{"formula": "tetragonal ThScSn", "sg": "I4/mmm", "xc": "DFT-r2SCAN", "mean atomic volume [Å³/atom]": 28.0}
{"formula": "orthorhombic CdSbS2Cl", "sg": "Pnma", "experimental value": "volume 23.80 Å³/atom (293 K, diffraction)", "xc": "HSE06+D3", "mean atomic volume [Å³/atom]": 22.4}
{"formula": "orthorhombic Dy3GaO6", "sg": "Cmc21", "experimental value": "volume 13.43 Å³/atom (diffraction)", "xc": "r2SCAN0", "mean atomic volume [Å³/atom]": 13.0}
{"formula": "monoclinic BiScO4", "sg": "P2/c", "xc": "DFT-HSE06", "mean atomic volume [Å³/atom]": 12.5}